Crystal & Space group & Case & Functional & Remark & Result & experiment \\
\hline
monoclinic ordered Ta0.25Nb0.75Al3 & P2/m & neutral missing Al atom (site 2 of 6), supercell size: 32 atoms, reference: pure elements & hybrid DFT (HSE06) & doubtful: it includes the strain energy of another functional's geometry & formation energy E_f 3.23 eV & - \\
(001) tetragonal ordered In0.6Ga0.4Te surface & I4/mmm & 15.0 Å thick & DFT-LDA & doubtful: it includes the strain energy of another functional's geometry & E_surf 0.42 J m-2 & - \\
cubic ZnCoIrHf & F-43m & - & DFT (r2SCAN) & - & near-Fermi-level density of states (DOS, window half-width ≈ 0.4 eV) 0.317 states/eV per atom & - \\
Li2PdTeO6 & R3 & As substituting for Te, 1 in 4 & DFT (PBEsol) & - & ΔE_sub 0.43 eV & - \\
D022 Al3V & I4/mmm & substitutional Au impurity at the vanadium site, dopant: Au, 11.1% & r2SCAN+SOC & - & near-Fermi-level density of states (DOS, window half-width ≈ 0.4 eV) 0.274 states/eV per atom & - \\
orthorhombic FeB & Pnma & - & DFT (PBEsol) & - & near-Fermi-level density of states (DOS, window half-width ≈ 0.4 eV) 0.804 states/eV per atom; spin polarization near the Fermi level -66.79 %; largest atomic spin magnetic moment 1.167 Bohr magnetons & ordered moment = 1.1 μB (for Fe, 4 K, magnetisation) \\
RaS2 & C2/c & O substituting for S, 1 in 16 & GAM & doubtful: it includes the strain energy of another functional's geometry & ΔE_sub -0.37 eV & - \\
wolframite-type NbScO4 & - & substitutional As impurity at the Sc site, sublattice concentration 1/4 & DFT (r2SCAN) & - & calculated maximum gap around the Fermi energy 2.640 eV; calculated ε(lowest unoccupied) − ε(highest occupied) 2.640 eV & undoped NbScO4 (monoclinic wolframite-type, P2/c): band gap = 4.8 eV (powder, UV-vis diffuse reflectance) \\